First-principles data

With DFT-PBEsol, we obtain for V<sub>2</sub>CoNiSi<sub>2</sub> in R-3m a C13 of 153.8 GPa, a C33 of 240.3 GPa, a C44 of 92.10 GPa, a largest atomic spin magnetic moment of 0.409 Bohr magnetons, a VRH Poisson's ratio of 0.353 and a longitudinal acoustic velocity (polycrystalline average) of 6.797 km s⁻¹. With DFT-PBEsol, we obtain for the (100) AgCuF<sub>3</sub> surface in Pnma (film 5.5 angstroms in thickness) (remark: doubtful) a largest atomic spin magnetic moment of 0.000 Bohr magnetons. Calculations on BiNbO<sub>4</sub> in Cmc2<sub>1</sub> with DFT-HSE06 yield a calculated minimum direct energy gap of 3.988 eV. In experiments on BiNbO4 (P-1), the band gap is 3.36 eV (powder, diffuse reflectance). With DFT-HSE06, we obtain for CsScGeBr<sub>6</sub> in P312 a calculated band gap of 3.89 eV.